| crystal | space group | case | method | remark | result | lab value |
|---|---|---|---|---|---|---|
| AgPd2Hf | P4/mmm, tetragonal | substitutional zirconium on the hafnium site, 1 out of 8 | hybrid DFT (HSE06) | - | substitutional energy 0.11 eV | - |
| (110) V2SrO6 surface | C2/m, monoclinic | 13.4 Å thick film | hybrid DFT (HSE06) | doubtful: the cells may differ in a second way, such as a distortion that only some of them made, so their differences needn't come from the stated change | ionization potential (IP) 7.62 eV | - |
| PdTa2 | P4/nmm, tetragonal | neutral boron in an interstitial position, Ta-rich limit, 24-atom supercell | DFT-PBEsol | - | defect formation enthalpy ΔH_f 0.35 eV | - |
| (110) Fe4MoV5 surface | P4/mmm, tetragonal | 8.2 Å thick film | DFT-PBEsol | - | vacuum work function 4.70 eV | - |
| (110) Al4ScY3 surface | P4/mmm, tetragonal | 9.9 Å thick film | HSEsol | - | density of states N(E) averaged over approximately E_F ± 0.2 eV 0.415 states/eV per atom | - |
| MnCl4 | P2/c, monoclinic | neutral native chlorine interstitial, Cl-rich limit, 30-atom supercell | DFT (r2SCAN) | doubtful: it includes the strain energy of another functional's geometry | defect formation enthalpy ΔH_f 0.86 eV | - |
| GaIn6ScN8 | C2/m, monoclinic | neutral missing nitrogen atom (site 4 of 4), 32-atom host supercell, chemical potentials taken from the elemental phases | DFT (r2SCAN) | doubtful | defect formation enthalpy ΔH_f 1.96 eV | - |
| Co2YP2 | P-3m1, trigonal | substitutional bismuth on the phosphorus site, 1 out of 12 | BEEF-vdW | doubtful: it includes the strain energy of another functional's geometry | substitutional energy 3.11 eV | - |
| Cd6Se5Te | P31m | - | DFT-PBEsol | - | lowest zone-center optical phonon frequency (negative if imaginary) 31.84 cm⁻¹ | - |
| Nb3Ti | Fm-3m, cubic | neutral missing niobium atom (next to 8 Nb), Ti-rich limit, 32-atom supercell | DFT (r2SCAN) | doubtful | defect formation enthalpy ΔH_f 1.55 eV | - |
| (010) Sn2CaK2S4 surface | C2/m, monoclinic | 6.0 Å thick film | hybrid DFT (HSE06) | - | CBM depth below vacuum 2.02 eV | - |
| Bi2Pd4Sr | - | slab model of the (001) surface, thickness ≈ 11 Å, indices referred to the ordered cell, Sn substituted for the outermost Bi | hybrid DFT (HSE06) | - | vacuum work function 3.93 eV | - |
| BaIrRhSi2 | I-4m2 | - | DFT (r2SCAN) | - | a-axis lattice constant 4.117 Å; c lattice constant 12.14 Å | - |
| (100) B5As3Sb2 surface | C2, monoclinic | 11.7 Å thick film | r2SCAN+D3(BJ) | - | CBM depth below vacuum 5.02 eV | - |
| NiZr6Ge2 | P-62m, hexagonal | - | DFT (LDA) | - | density of states N(E) averaged over approximately E_F ± 0.4 eV 1.088 states/eV per atom | - |
| CoPdO2 delafossite | - | substitutional cadmium on the cobalt site, 1 out of 7 | DFT-PBEsol | - | substitutional energy 2.63 eV | - |
| K2CsBr3 | P-3m1, trigonal | - | r2SCAN+rVV10 | - | orientationally averaged effective hole mass (harmonic average) 1.568 m_e | - |
| (101) GaPt3 surface | I4/mcm, tetragonal | 11.2 Å thick film | DFT (r2SCAN) | - | average nearest-neighbor distance 2.568 Å; distance between the top and bottom atomic planes of the slab 9.233 Å; separation of the closest pair of atoms 2.505 Å | - |
| LaYNiCu | Amm2 | (010) surface, 3.8 Å film | DFT (r2SCAN) | - | vacuum work function 2.61 eV | - |
| TiNb2Ru3 | P-3m1 | (11-20) surface, 6.6 Å film | SevenNet-l3i5 (machine-learned potential) | - | E_surf 1.58 J/m² | - |
| α-Nb2C | Pnma, orthorhombic | substitutional germanium on the carbon site, 1 out of 8 | AM05 | doubtful: it includes the strain energy of another functional's geometry | substitutional energy 3.57 eV | - |
| (010) GaInNAs surface | Cm, monoclinic | 9.2 Å thick film | DFT-PBEsol | - | CBM depth below vacuum 4.47 eV | - |
| Ag3Sc2 | I4/mmm, tetragonal | neutral scandium antisite on the silver site (next to 6 Ag and 8 Sc), cell size N_atoms = 25 | DFT (r2SCAN) | - | density of states N(E) averaged over approximately E_F ± 0.4 eV 0.752 states/eV per atom | - |
| ThS2 | Fm-3m, cubic | - | DFT (r2SCAN) | - | V/N 24.8 Å³ per atom | ThS2 (Pnma): volume 22.25 Å³/atom (diffraction) |